First-principles data

According to HSE06 hybrid DFT, SrMgZnF6 (space group P312) (-0.5% biaxial strain in the (0001) plane) has a lattice constant a of 5.279 Å, a lattice constant c of 5.243 Å, a density of 3.822 g/cm³, a mean distance to the nearest neighbour of 2.044 Å, a shortest distance from Mg to its first shell of neighbours of 1.986 Å and a longest distance from Mg to its first shell of neighbours of 1.986 Å.
According to HSE06 hybrid DFT, ZnCdSe2 (space group R3m, No. 160) has a calculated band gap of 1.75 eV. In the lab, ZnCdSe2 (alloy, F-43m) shows a band gap of 2.1 eV (experimental value quoted from Adachi's 2009 compilation).
According to DFT (PBEsol), Pd2Se3 (space group R-3, No. 148) has a formation energy of -0.29 eV per atom.
According to optB88-vdW+U+SOC, ErZrCo2 (space group Fm-3m) has a magnetic moment of 0.94 μB per atom.
According to r2SCAN-L, MoCo3Pt4 (space group I4/mmm, No. 139) has a formation energy of -0.10 eV per atom.
According to r2SCAN meta-GGA, epsilon-Ag3Sn ((100) plane strained biaxially by -1%) has a lattice constant a of 4.874 Å, a lattice constant b of 5.984 Å, a lattice constant c of 5.120 Å, a density of 9.839 g/cm³, a mean distance to the nearest neighbour of 2.928 Å and a shortest distance from Sn to its first shell of neighbours of 2.937 Å. Experiment gives Ag3Sn (Pmmn) a = 2.99, c = 4.81 Å (on the paper's own axes). Experiment gives unstrained Ag3Sn (Cu3Ti type (oP8), Pmmn) a density of 9.93 g/cm³.
At the r2SCAN meta-GGA level, Cr3Rh4 (space group I4/mmm) (-3% biaxial strain in the (001) plane) shows a calculated band gap of 0.00 eV.
At the r2SCAN meta-GGA level, Ca4Ag3Ge (space group R-3m) (+0.8% uniaxial strain along [11-20]) shows a lattice constant c of 25.60 Å, a density of 4.674 g/cm³, a mean distance to the nearest neighbour of 3.122 Å, a shortest distance from Ge to its first shell of neighbours of 3.124 Å, a longest distance from Ge to its first shell of neighbours of 3.155 Å and a mean transverse strain of -0.202 %.
According to DFT (PBEsol), SrLa2SnO6 (space group R3, No. 146) (+2% (0001) biaxial strain, out-of-plane dimension fixed) (remark: doubtful) has a hole mass (harmonic mean over directions) of 1.740 m_e.
At the PET-MAD-S 1.6 (machine-learned potential) level, rhombohedral BiAlO3 (-1.2% uniaxial strain parallel to [11-20]) shows a volume of 11.0 Å³ per atom.
At the DFT (PBEsol) level, Co3Al2 (space group R-3m, No. 166) (+0.8% uniaxial strain parallel to [0001]) shows a volume of 12.4 Å³ per atom.
According to r2SCAN meta-GGA, ScOs2Ge2 (space group I4/mmm, No. 139) has a formation energy of -0.28 eV per atom.
According to PET-OMat-S (machine-learned potential), B2 CoFe (space group Pm-3m, No. 221) (+1.6% uniaxial strain parallel to [001]) has a volume of 11.5 Å³ per atom. When unstrained CoFe (Pm-3m) is measured, the volume is 11.66 Å³/atom (diffraction).
According to r2SCAN+D3(BJ), Ba2TeSeS2 (space group Pm, No. 6) has a volume of 32.1 Å³ per atom.
According to HISS, Nb4Mo3Ni2 (space group P-3m1, No. 164) has a density of states within about 0.2 eV of the Fermi level of 0.582 states/eV per atom.
At the r2SCAN meta-GGA level, Ag3TeS3F (space group R3m, No. 160) shows an elastic constant C13 of 35.65 GPa, an elastic constant C33 of 45.90 GPa, an elastic constant C44 of 2.25 GPa, a Poisson's ratio (Hill average) of 0.448, a longitudinal speed of sound in a polycrystal of 3.080 km/s and a transverse speed of sound in a polycrystal of 0.946 km/s.